DFT results

NbMoCN (P3m1) (uniaxially strained by +1% along [0001]) was studied in r2SCAN, where its volume equals 10.5 Å3/atom.
La2WO6 (I-42m) was studied in PBE (remark: doubtful), where its directional harmonic mean hole mass ⟨1/mh*⟩⁻¹ equals 2.304 m_e.
MgZn2In2O6 (R3m) was studied in PBE (remark: doubtful), where its directional harmonic mean hole mass ⟨1/mh*⟩⁻¹ equals 2.788 m_e.
Cd6RuPtC2 (P4/mmm) was studied in PBEsol, where its magnetic moment per atom equals 0.10 μ_B/atom.
Within r2SCAN, NbMoSe3Te (P3m1) (remark: doubtful: it includes the strain energy of another functional's geometry) is found to have a formation energy per atom of -0.74 eV/atom.
Within PBE+D3(BJ), AlBN2 (Amm2) is found to have a volume of 11.6 Å3/atom.
L10 AuCu (P4/mmm) (+1% biaxial strain in the (001) plane) was studied in EAM (force field), where its total energy per atom referenced to zero strain equals 1.099 meV atom⁻¹ and its average in-plane stress (tensile positive) equals 1.222 GPa.
Within MACE-MPA-0 (machine-learned potential), a freestanding sheet of RuNiCl6 (biaxially strained in plane by -0.5%) is found to have a lowest zone-center optical phonon frequency (negative if imaginary) of 100.1 cm⁻¹.
K2MnFeF6 (P2_1/m) was studied in PBE+U, where its formation energy per atom equals -2.92 eV/atom.
Within r2SCAN, RuCoSi4 (P4/mmm) is found to have a bulk modulus B of 195 GPa.
Within optB86b-vdW, δ-HfN is found to have an elastic constant C33 of 628.6 GPa, an elastic constant C44 of 117.0 GPa, an isotropic Poisson ratio (VRH) of 0.257, a longitudinal acoustic velocity (polycrystalline average) of 6.013 km/s, a transverse acoustic velocity vT in polycrystalline form of 3.439 km/s and a Debye temperature from elastic constants of 503.8 K. As measured, it has a C44 of 150 GPa (295 K, neutron scattering), a Poisson's ratio of 0.25 (cubic) and a Debye temperature of 421 K (B1, calorimetric, computed per mole of metal atoms, not per mole of all atoms, low-temperature specific heat).
A freestanding sheet of NbWSe4 was studied in LDA, where its workfunction equals 5.62 eV.
BiRuO3 (R3c) was studied in PBE, where its volume equals 12.3 Å3/atom.
ordered Sn0.375Si0.125Ge0.5 (Cm) (under biaxial strain of +1% in the (001) plane) was studied in PBE, where its cell length a equals 15.92 angstrom, its cell length b equals 4.337 angstrom, its lattice parameter c equals 7.389 angstrom, its mass density equals 4.965 g cm⁻³, its mean nearest-neighbour distance equals 2.554 angstrom and its shortest Sn–neighbor distance in the first coordination shell equals 2.618 angstrom.
CsRbGe2Cl6 (Pm) was studied in PET-MAD-S 1.6 (machine-learned potential), where its lowest zone-center optical phonon frequency (negative if imaginary) equals 18.74 cm⁻¹.
Within PET-OMat-S (machine-learned potential), ordered Mo5Ge1.5Si1.5 (Fmm2) (uniaxially strained by -2.4% along [100]) is found to have a total energy per atom referenced to zero strain of 9.283 meV atom⁻¹ and a tension-positive uniaxial stress of -7.845 GPa.